DFT results

formula; symmetry; case; theory; result; measured
orthorhombic Al₄PSb₂As; Pmm2; at 4 GPa; GGA-PBEsol; "a-axis lattice constant 4.073 angstrom; cell length b 8.154 angstrom; c-axis length 5.760 angstrom; density ρ 3.970 g/cm^3; average distance from each atom to its closest neighbor 2.443 angstrom; d_min(Al–first shell) 2.370 angstrom"; -
monoclinic Zr₂Hf₃C₄N; Cm; -; GGA-PBEsol; "a-axis lattice constant 10.81 angstrom; cell length b 3.261 angstrom; c-axis length 7.987 angstrom; density ρ 10.56 g/cm^3; average distance from each atom to its closest neighbor 2.288 angstrom; lattice parameter β (conventional cell) 119.5 °"; -
tetragonal Pd₃Nb₄P₈; P-4m2; at 6 GPa; GGA-PBE; "a-axis lattice constant 3.555 angstrom; c-axis length 17.65 angstrom; density ρ 6.988 g/cm^3; average distance from each atom to its closest neighbor 2.488 angstrom; d_min(P–first shell) 2.361 angstrom; maximum distance from P to its first-shell neighbors 2.674 angstrom"; -
orthorhombic Co₃La₂; Cmce; +2% uniaxial strain along [100]; GGA-PBE; "a-axis lattice constant 4.864 angstrom; cell length b 10.38 angstrom; c-axis length 7.609 angstrom; density ρ 7.860 g/cm^3; average distance from each atom to its closest neighbor 2.626 angstrom; d_min(Co–first shell) 2.432 angstrom"; Co3La2 (Cmce): a = 4.853, b = 10.35, c = 7.801 Å (on the paper's own axes)
rhombohedral Zr₂Hf₃C₅; R-3m; +2% uniaxial strain along [0001]; GGA-PBEsol; "a-axis lattice constant 3.261 angstrom; c-axis length 40.91 angstrom; density ρ 10.28 g/cm^3; average distance from each atom to its closest neighbor 2.321 angstrom; d_min(Zr–first shell) 2.336 angstrom; maximum distance from Zr to its first-shell neighbors 2.340 angstrom"; -
Ca2AsVO6; Cmc21; -; PBE+U; "a-axis lattice constant 9.036 angstrom; cell length b 11.36 angstrom; c-axis length 5.309 angstrom"; -
rhombohedral ZnMgSe₂; R3m; -; LDA; "a-axis lattice constant 4.029 angstrom; c-axis length 19.90 angstrom; density ρ 4.409 g/cm^3; average distance from each atom to its closest neighbor 2.440 angstrom"; -
trigonal ZnMg₂O₃; P-3m1; -3.6% uniaxial strain along [0001]; GGA-PBE; "a-axis lattice constant 3.053 angstrom; c-axis length 7.129 angstrom; density ρ 4.676 g/cm^3; average distance from each atom to its closest neighbor 2.115 angstrom; d_min(Zn–first shell) 2.150 angstrom; maximum distance from Zn to its first-shell neighbors 2.150 angstrom"; -